First-principles data

Crystal; Space group; Method; Cell volume per atom [Å3/atom]; lab value
InAsO3; Pnma, no. 62; r2SCAN meta-GGA; 12.5; -
CaInCrSe4; Imma; r2SCAN meta-GGA; 26.3; -
La2SbI2; R-3m, no. 166; r2SCAN+rVV10; 39.1; -
cubic spinel In2ZnO4; -; r2SCAN+U; 12.7; -
Mn2CaF6; P4_2/mnm, no. 136; r2SCAN meta-GGA; 13.9; -
AlAgTe2; P-4m2, no. 115; r2SCAN meta-GGA; 30.7; AlAgTe2 (I-42d): volume 29.31 Å³/atom (diffraction)
YCu2Zn9; I41/amd; DFT (PBEsol); 14.5; -
GdNbO4; C2/c; r2SCAN+rVV10; 12.6; -
Zn2Te3O8; C2/c, no. 15; r2SCAN meta-GGA; 14.8; volume 14.82 Å³/atom (diffraction)
o-Zr3N4; -; r2SCAN meta-GGA; 12.4; Zr3N4 (I-43d): volume 10.94 Å³/atom (diffraction)
CrRb2O4; Pnma, no. 62; r2SCAN meta-GGA; 18.5; volume 18.61 Å³/atom (diffraction)
cubic perovskite RbGeI3; -; r2SCAN+rVV10; 40.0; volume 43.07 Å³/atom (diffraction)
HgP2; P4_32_12, no. 96; HSE06 hybrid DFT; 23.0; -
Au7BiBa4F32; P1, no. 1; r2SCAN meta-GGA; 16.7; -
GaAu3Li; P2_13, no. 198; r2SCAN meta-GGA; 16.6; -
Bi2Au2Ca3; Cmmm, no. 65; r2SCAN+rVV10; 26.4; -
Be2Rb2Si2O7; Pnn2, no. 34; r2SCAN meta-GGA; 14.7; -